{"compound": "Mo2Nb2CN3", "space_group": "P3m1", "system": "at 4.5 GPa", "method": "GGA-PBEsol", "average volume per atom [Å³/atom]": 10.2}
{"compound": "NbCu3S3Se", "space_group": "R3m", "method": "GGA-PBEsol", "average volume per atom [Å³/atom]": 20.4}
{"compound": "Bi2CdK2Rb2", "space_group": "R-3m", "system": "-1% biaxial strain in the (10-10) plane", "method": "SevenNet-l3i5 (machine-learned potential)", "average volume per atom [Å³/atom]": 51.2}
{"compound": "LuLaGeN2O2", "space_group": "P3m1", "method": "MACE-MPA-0 (machine-learned potential)", "average volume per atom [Å³/atom]": 16.6}
{"compound": "α-GeSe", "system": "-3% biaxial strain in the (001) plane", "method": "rev-vdW-DF2", "average volume per atom [Å³/atom]": 23.2, "experimental value": "unstrained GeSe (Pnma): volume 22.91 Å³/atom (diffraction)"}
{"compound": "InScCl6", "space_group": "C2", "method": "HSE06+D3", "average volume per atom [Å³/atom]": 27.5}
{"compound": "In2ScKBr6", "space_group": "R3", "system": "R3 order with 100% unlike pairs", "method": "HSE", "average volume per atom [Å³/atom]": 37.3}
{"compound": "Ag2YMg", "space_group": "P4/mmm", "method": "SG4", "average volume per atom [Å³/atom]": 20.6}
{"compound": "InSr4Si3", "space_group": "Pmm2", "method": "N12", "average volume per atom [Å³/atom]": 28.1}
{"compound": "ZnPbSSe", "space_group": "P2/m", "method": "r²SCAN", "average volume per atom [Å³/atom]": 23.2}
{"compound": "Ti2V2C3", "space_group": "C2/m", "system": "-2.25% biaxial strain in the (001) plane", "method": "GFN1-xTB (tight binding)", "average volume per atom [Å³/atom]": 9.7}
{"compound": "CuMoO4", "space_group": "C2/c", "method": "rVV10", "average volume per atom [Å³/atom]": 12.1, "experimental value": "CuMoO4 (P-1): volume 12.68 Å³/atom (diffraction)"}